At the r2SCAN level, intermetallic TaNbNi (Cmmm) shows an E_form of -0.09 eV/atom.
According to SevenNet-l3i5 (machine-learned potential), intermetallic YZr₂Al (P4/mmm) has a lowest q = 0 optical phonon frequency ν_opt (minus sign if imaginary) of 94.44 cm-1.
According to r²SCAN+D3(BJ)-ATM, KNaNb₂O₆ (potassium sodium niobium oxide) (R3m) has an electron band mass of 0.74 m_0.
According to WC, Ca₃SnF₂ (calcium tin fluoride) (Cmcm) (+0.8% (001) biaxial strain) has a ΔE vs. the undeformed cell of 0.694 meV/atom and an avg. in-plane stress (+ = tension) of 0.600 GPa.
According to MS1, ScAgPtZn (F-43m) (on the lattice of ScRhPtZn) has a calculated band gap Eg of 0.00 eV.
Experimentally, unstrained NbS2 (3-layer polytype, R3m) has a highest zone-centre phonon of 450 cm⁻¹ (Raman spectroscopy). At the HSE06+D3(BJ) level, 2H-NbS₂ (+2.4% (0001) biaxial strain) (remark: without LO-TO splitting) shows a highest Γ-point phonon frequency of 415 cm-1.
According to LDA+U, RbLiCdF6 (P312) has a volume per atom of 15.4 Å3/atom.
At the HSE06 level, intermetallic TiCoCuIn (F4̄3m) shows a volume per atom of 14.2 Å3/atom.
According to HSE06, CsAg₂Br₃ (cesium silver bromide) (Immm) (in the CsAg₂Cl₃ lattice) has a calculated minimum vertical band gap of 3.393 eV.
According to v2-sregTM, 1T-PtTe₂ (-0.8% (0001) biaxial strain) has a DOS within ~0.2 eV of EF of 0.392 states/eV per atom and a Fermi-surface average of vF of 4.902 10⁵ m/s.
According to LDA, Lu₃GeS₂ (P3̄m1) (in the Sc₃GeS₂ lattice) has a DOS within ~0.2 eV of EF of 0.354 states/eV per atom.
At the N12 level, intermetallic Na₂BaSrBi₂ (P4̄m2) shows a second-order elastic constant C13 of 12.37 GPa, a second-order elastic constant C33 of 36.46 GPa, a second-order elastic constant C44 of 7.53 GPa, a ν (Hill average) of 0.301, a polycrystalline longitudinal elastic wave velocity vl of 2.648 km/s and an aggregate shear-wave velocity VS of 1.413 km/s.
At the HSE06 level, BaSrCdAs₂ (barium strontium cadmium arsenide) (Cmc2₁) shows a lowest q = 0 optical phonon frequency ν_opt (minus sign if imaginary) of 61.83 cm-1.
According to HSE06, intermetallic MgScAgNi (F4̄3m) has a bulk modulus B of 87 GPa.
At the PET-OMat-S (machine-learned potential) level, TiCuCoAl (F-43m) shows a volume per atom of 13.0 Å3/atom.
According to SCAN, ZnN (zinc nitride) (F4̄3m) has a volume per atom of 11.6 Å3/atom.
According to HSE06, Sc₂InGaO₆ (scandium indium gallium oxide) (P3̄m1) has an a-axis lattice constant of 3.362 angstrom, a c-axis length of 12.40 angstrom, a mass per unit volume of 5.070 g/cm^3, an average nearest-neighbor distance ⟨dNN⟩ of 2.061 angstrom, a shortest bond length from O to its first coordination sphere of 1.941 angstrom and a distance from O to its farthest first-shell neighbor of 2.207 angstrom.
At the PBEsol level, KPbIrH₆ (potassium lead iridium hydride) (F4̄3m) (remark: doubtful) shows a directionally averaged hole effective mass (harmonic mean) of 1.159 m_0.
According to PBEsol, ordered AlAs₀.₂Sb₀.₈ (R3m) has an aggregate shear-wave velocity VS of 2.699 km/s and a ΘD (elastic) of 295.0 K.
At the HSE06 level, Sn6AsP5 (Cm) shows a calculated band gap Eg of 0.76 eV.
At the PBEsol level, AlB2-type NbB₂ (remark: without LO-TO splitting) shows a highest Γ-point phonon frequency of 809 cm-1.
In the lab, unstrained ZrS (P-6m2) shows a = 3.446, c = 3.445 Å (powder). At the r2SCAN level, WC-type ZrS (+1% (101̄0) biaxial strain) shows a c-axis length of 3.497 angstrom, a mass per unit volume of 5.652 g/cm^3, an average nearest-neighbor distance ⟨dNN⟩ of 2.647 angstrom, a shortest bond length from S to its first coordination sphere of 2.647 angstrom, a distance from S to its farthest first-shell neighbor of 2.658 angstrom and a strain perpendicular to the (101̄0) plane of -0.820 %.
At the HSE06 level, PbGe₅ (lead germanide) (Imm2) (remark: without LO-TO splitting) shows a highest Γ-point phonon frequency of 285 cm-1.
According to Stillinger-Weber (force field), ordered Cd₀.₂₅Zn₀.₇₅Se (R3m) (-1.2% (112̄0) biaxial strain) has a lowest q = 0 optical phonon frequency ν_opt (minus sign if imaginary) of 47.63 cm-1.